{"compound": "GeSi7", "space_group": "Pm", "system": "[001] axis strained uniaxially by +2.4%", "method": "GFN1-xTB (tight binding)", "strain energy Es [meV/atom]": 4.805, "longitudinal stress in uniaxial tension (+) or compression (−) [GPa]": 2.875}
{"compound": "BrCsI2Pb", "space_group": "Pmmm", "system": "Pmmm initial structure", "method": "revPBE+D3(BJ)", "volume per atom [Å^3/atom]": 43.7, "measured": "BrCsI2Pb (P21/m): volume 48.16 Å³/atom (295 K, diffraction)"}
{"compound": "ClCu2N", "space_group": "C2", "method": "DFT-PBEsol", "formation energy per atom [eV/atom]": 0.17}
{"compound": "2H-CuInO2", "system": "(0001) in-plane biaxial strain of +3.6%", "method": "DFT-HSE06", "computed smallest valence-to-conduction band gap at the same k-point [eV]": 2.269}
{"compound": "tetragonal perovskite BaO3Ti", "method": "DFT-PBEsol", "volume per atom [Å^3/atom]": 12.8, "measured": "volume 12.86 Å³/atom (diffraction)"}
{"compound": "Ti4FeS8", "space_group": "C2/m", "system": "at 2.5 GPa", "method": "DFT-r2SCAN", "a-axis length [Å]": 10.97, "unit-cell parameter b [Å]": 6.743, "unit-cell edge length c [Å]": 7.943, "density ρ [g cm⁻³]": 3.897, "average nearest-neighbor distance [Å]": 2.333, "shortest center-to-vertex distance in the Ti coordination polyhedron [Å]": 2.367}
{"compound": "Sn", "space_group": "Imma", "system": "ε_biax = -4.5% in the (001) plane, all other strains zero", "method": "DFT-PBE", "average DOS within approximately ±0.2 eV of the Fermi level [states/eV per atom]": 0.428, "average Fermi velocity [10⁵ m/s]": 13.19, "direction-averaged in-plane stress σip (positive for tension) [GPa]": -7.394}
{"compound": "Au4FN", "space_group": "I-4m2", "method": "DFT-PBEsol", "formation energy per atom [eV/atom]": 0.46}